First-principles data

Rb3Ac2PuO6 (space group C2/m) by HSE06 hybrid DFT → calculated band-gap energy 2.2 eV
Tl2AgCuSe4 (space group I-4) by HSE06 hybrid DFT → calculated band-gap energy 0.0 eV
Au8In2Al (space group Immm) by r2SCAN meta-GGA → calculated band-gap energy 0.0 eV
Pd6Au3Al (space group P21/m) by HSE06 hybrid DFT → calculated band-gap energy 0.0 eV
SnGe2Se3 (space group P21/m) by HSE06 hybrid DFT → calculated band-gap energy 0.8 eV
BiMnO3 (space group P21/c) by HSE06 hybrid DFT → calculated band-gap energy 1.6 eV; vs measured: BiMnO3 (monoclinic distorted perovskite, C2/c): band gap 0.9 eV (powder, soft X-ray emission and absorption)
Cs2Tb2HfTe6 (space group C2/m) by HSE06 hybrid DFT (remark: 4f levels left out) → calculated band-gap energy 1.4 eV
Rb2InPuCl6 (space group P21/c) by HSE06 hybrid DFT → calculated band-gap energy 3.0 eV
HfZnPN (space group R-3m) by r2SCAN meta-GGA → calculated band-gap energy 0.4 eV
RbK3H4 (space group I4/mmm) by r2SCAN meta-GGA → calculated band-gap energy 3.5 eV
4H-SiC (space group P63mc) by GW (G0W0@r2SCAN) → calculated band-gap energy 3.5 eV; vs measured: band gap 3.26 eV (4H, indirect)
HfMoO4 (space group C2/m) by GW (G0W0@r2SCAN) → calculated band-gap energy 1.1 eV
Y6GeS5 (space group C2/m) by HSE06 hybrid DFT → calculated band-gap energy 0.0 eV
TlCoF5 (space group C2/c) by HSE06 hybrid DFT → calculated band-gap energy 2.0 eV
MnFeRhGe (space group Pmn21) by HSE06 hybrid DFT → calculated band-gap energy 0.0 eV
Ba3ZnIrO6 (space group C2/c) by HSE06 hybrid DFT → calculated band-gap energy 1.4 eV
Cu3Ga3Te4Se2 (space group C2) by HSE06 hybrid DFT → calculated band-gap energy 1.3 eV
Sc5Cu3 (space group P4/mmm) by r2SCAN meta-GGA → calculated band-gap energy 0.0 eV
Pu3HfO7 (space group Cmcm) by r2SCAN meta-GGA → calculated band-gap energy 0.0 eV
Tl3AtBr2 (space group Immm) by HSE06 hybrid DFT → calculated band-gap energy 2.2 eV
NaHg2Br (space group Cmcm) by r2SCAN+rVV10 → calculated band-gap energy 0.0 eV
Cu2MnSbO4 (space group P-3m1) by HSE06 hybrid DFT → calculated band-gap energy 0.0 eV
AcIrF7 (space group P21) by HSE06 hybrid DFT → calculated band-gap energy 2.2 eV
Tl2TiI4Br2 (space group C2/m) by HSE06 hybrid DFT → calculated band-gap energy 1.7 eV